Formula  Symmetry  Case  Theory  Remark  Average volume per atom [Å³ per atom]  observed
YSc$_{2}$S$_{3}$  P-3m1, trigonal  -  MACE-MPA-0 (machine-learned potential)  -  18.8  -
Hf$_{3}$ZrSe$_{3}$Te$_{5}$  P3m1, trigonal  pressurized to 3 GPa  r2SCAN+D3(BJ)  -  26.4  -
Ru3Co3Pt2Ni2  P4mm  -  GGA-PBEsol  -  12.2  -
silicon carbide  Pnnm, orthorhombic  -  SevenNet-0 (machine-learned potential)  -  10.8  SiC (R3m): volume 10.36 Å³/atom (diffraction)
Li$_{2}$RaGeSe$_{4}$  I-42m, tetragonal  -  HSE06  -  26.7  -
half-Heusler TiPtGe  -  biaxially strained by +2.4% in the (110) plane  WC  -  17.8  -
PtAg  Pm-3m, cubic  -  GGA-PBEsol  -  15.8  -
MgLaIrGe$_{2}$  I-4m2, tetragonal  -  r²SCAN  -  19.7  -
SnPt$_{4}$S$_{10}$  C2/m, monoclinic  pressurized to 1.5 GPa  r2SCAN+D3(BJ)  -  18.9  -
indium monoselenide  P6$_{3}$mc, hexagonal  -  r2SCAN+D3(BJ)  -  29.6  -
LiF$_{2}$H  R-3m, rhombohedral  -  GGA-PBEsol  -  8.4  -
Rb2Ag2HfTe4  C2/m  +1% biaxial strain in the (001) plane  PET-OMat-S (machine-learned potential)  -  33.1  -
C$_{26}$H$_{8}$Br$_{2}$F$_{14}$N$_{2}$O$_{4}$  P-1, triclinic  pressurized to 0.5 GPa  LDA  -  10.2  C26H8Br2F14N2O4 (P-1) at ambient pressure: volume 11.57 Å³/atom (100 K, diffraction)
LiZn$_{2}$ScO$_{4}$  I-42m, tetragonal  -  OFR2  -  11.9  -
CuAlSe2  P63/mmc  -  GGA-PBEsol  -  21.7  CuAlSe2 (I-42d): volume 21.54 Å³/atom (diffraction)
RbAg$_{3}$I$_{6}$  Cmmm, orthorhombic  pressurized to 6 GPa  r²SCAN  -  31.1  -
In$_{3}$Ga$_{4}$P$_{6}$As  Cm, monoclinic  -  PET-OMat-S (machine-learned potential)  -  23.6  -
CdZnPbSe$_{4}$  I-4, tetragonal  -  r²SCAN  -  28.3  -
ScPt$_{5}$P  P4/mmm, tetragonal  -  HISS  -  15.3  -
Hf$_{2}$TiAl$_{3}$C$_{2}$  P3m1, trigonal  -  PET-OMat-S (machine-learned potential)  -  15.0  -
La$_{2}$Pd$_{4}$GaAl$_{3}$  P-4m2, tetragonal  -1.2% [001] uniaxial strain  r²SCAN  -  19.7  -
Ti$_{5}$Ta  P-62m, hexagonal  -  r2SCAN+SOC  -  17.5  -
C$_{5}$H$_{10}$CdN$_{4}$O$_{4}$S$_{2}$  P2$_{1}$2$_{1}$2$_{1}$, orthorhombic  pressurized to 4 GPa  r2SCAN+D3(BJ)  -  9.5  -
UPdSb$_{2}$  P4/nmm, tetragonal  -  PET-OMat-S (machine-learned potential)  not the ground state  23.0  -
Y$_{6}$WO$_{12}$  R-3, rhombohedral  -  GGA-PBEsol  -  13.3  volume 13.45 Å³/atom (diffraction)
beta-quartz-type aluminum phosphate  -  -  MACE-MPA-0 (machine-learned potential)  -  14.6  AlPO4 (P3121): volume 12.86 Å³/atom (diffraction)
Zr$_{3}$W  Immm, orthorhombic  -  PET-OMat-S (machine-learned potential)  -  21.1  -
C$_{2}$N$_{2}$Se$_{2}$  P2$_{1}$2$_{1}$2$_{1}$, orthorhombic  -  PET-OMat-S+D3(BJ) (machine-learned potential)  -  20.3  volume 21.17 Å³/atom (125 K, diffraction)
C$_{4}$H$_{5}$NO$_{4}$Se  P-1, triclinic  +2.4% [010] uniaxial strain  HSE06+D3(BJ)  -  10.7  -
LuAsO$_{3}$  R3m, rhombohedral  -  MACE-MPA-0 (machine-learned potential)  -  16.6  -
CsAgS$_{3}$  C2/c, monoclinic  -  r²SCAN  -  28.6  -
Zr$_{3}$Pt$_{2}$S$_{7}$Se$_{3}$  P3m1, trigonal  -  rev-vdW-DF2  -  21.7  -